Task: estimate the DFT-PBEsol result for ordered AlAs0.75Sb0.25 (Amm2) (remark: doubtful).
Answer: volume 24.5 Å³/atom

Q: What does PET-OMat-S (machine-learned potential) give for Sn3Ge2Si (P3m1)?
A: The energy of formation is 0.11 eV/atom.

Task: estimate the DFT (LDA) result for 2H-WSe2 (P63/mmc) (+1% uniaxial strain along [11-20]).
Answer: volume 19.7 Å³/atom
Experiment gives unstrained WSe2 (P63/mmc) a volume of 20.15 Å³/atom (diffraction).

Task: estimate the DFT-r2SCAN result for ordered InP0.25As0.75 (P-43m) (ε_[111] = +1.6%, uniaxial).
Answer: lattice constant a 6.075 Å, density 5.296 g/cm³, mean distance to the nearest neighbour 2.607 Å, shortest distance from P to its first shell of neighbours 2.584 Å, longest distance from P to its first shell of neighbours 2.601 Å and mean transverse strain -0.348 %

Task: estimate the DFT (LDA) result for SrRuO3 (Pm-3m) (on the lattice of SrNbO3).
Answer: net moment 0.29 μB/atom
When unstrained SrRuO3 (orthorhombic distorted perovskite (GdFeO3 type), Pnma) is measured, the saturation moment per atom is 0.28 μB (high-field magnetization).

Q: What does DFT-r2SCAN give for Heusler MnNi2Sn?
A: The net moment is 1.11 μB/atom.
Experiment gives it a saturation moment per atom of 1.05 μB (L2_1 Heusler).

Q: What does rSCAN give for La2Au2GeSn (P3m1) (remark: doubtful)?
A: The density of states within about 0.2 eV of the Fermi level is 0.160 states/eV per atom.

Q: What does DFT-PBEsol give for Ni2RuSi6 (P-3m1) (+1.6% equibiaxial strain in (0001))?
A: The lattice constant a is 3.914 Å, the lattice constant c is 9.419 Å, the density is 5.141 g/cm³, the mean distance to the nearest neighbour is 2.356 Å, the shortest distance from Si to its first shell of neighbours is 2.316 Å and the longest distance from Si to its first shell of neighbours is 2.828 Å.

Q: What does DFT-PBEsol give for half-Heusler NiMnSb (F-43m) (at 5 GPa)?
A: The calculated band gap is 0.00 eV.
When NiMnSb (C1_b half-Heusler, F-43m) at ambient pressure is measured, the band gap is 0 eV (metallic, no gap).

Task: estimate the DFT-PBE result for ordered Sn0.125Si0.375Ge0.5 (P-43m).
Answer: energy of formation 0.07 eV/atom

Task: estimate the revPBE result for NW2 (P42/mnm).
Answer: density of states within about 0.2 eV of the Fermi level 0.613 states/eV per atom

Q: What does PBE0 give for LaO3Y (P-3m1)?
A: The calculated band gap is 5.91 eV.

Q: What does optB88-vdW give for AsTa (P-6m2) (+3% equibiaxial strain in (0001)) (remark: without LO-TO splitting)?
A: The top optical phonon is 235 cm-1.
Measurements on unstrained AsTa (non-centrosymmetric body-centred tetragonal, I41md) find a highest zone-centre phonon of 260.9 cm⁻¹ (single crystal, 300 K, polarized Raman scattering).

Task: estimate the DFT (LDA) result for ordered CdS0.5Se0.5 (P4/mmm).
Answer: volume 20.5 Å³/atom

Q: What does DFT-PBEsol give for Ba2AlSbO6 (P4/mmm)?
A: The shear modulus (Hill average) is 107.1 GPa, the Young's modulus (Hill average) is 260.3 GPa, the elastic constant C11 is 291.9 GPa, the elastic constant C12 is 95.93 GPa and the elastic constant C13 is 95.37 GPa.

Task: estimate the GW (G0W0@PBEsol) result for cubic Br3CsPb.
Answer: calculated smallest direct gap 2.467 eV

Q: What does DFT-PBEsol give for Pb2ZrTiO6 (Pmm2) (+0.5% biaxial strain in the (100) plane)?
A: The energy relative to the unstrained cell is 0.313 meV/atom and the mean in-plane stress, positive in tension is 0.946 GPa.

Task: estimate the DFT-PBE result for a 2D form of GaLiSSe.
Answer: calculated band gap 0.00 eV

Q: What does DFT-PBE give for Ge2Pb5Si5 (P3m1)?
A: The density of states within about 0.4 eV of the Fermi level is 0.376 states/eV per atom.

Q: What does DFT (LDA) give for BiInMn3Ti3 (Amm2) (remark: doubtful: it includes the strain energy of another functional's geometry)?
A: The energy of formation is 0.10 eV/atom.

Task: estimate the DFT-PBEsol result for AlCoNbNi (Pmmm) (in the NbRuCoNi lattice).
Answer: density of states within about 0.2 eV of the Fermi level 1.044 states/eV per atom, mean Fermi velocity 2.563 10⁵ m/s and largest spin moment on one atom 0.000 μB

Task: estimate the SevenNet-l3i5 (machine-learned potential) result for CHfNV (R3m) (-0.5% equibiaxial strain in (0001)).
Answer: energy relative to the unstrained cell 0.933 meV/atom and mean in-plane stress, positive in tension -2.880 GPa

Q: What does PBE+D3(BJ) give for ordered Hf0.5Zr0.5S0.5Se1.5 (P3m1)?
A: The volume is 23.6 Å³/atom.

Task: estimate the DFT-PBEsol result for alpha-NaS.
Answer: lattice constant a 7.589 Å, lattice constant c 5.268 Å, density 2.087 g/cm³, mean distance to the nearest neighbour 2.501 Å, shortest distance from Na to its first shell of neighbours 2.829 Å and longest distance from Na to its first shell of neighbours 2.906 Å
As measured, it has a = 7.629, c = 5.394 Å (X-ray rotation and powder photographs) and a density of 2.01 g/cm³ (α, Na2O2 type).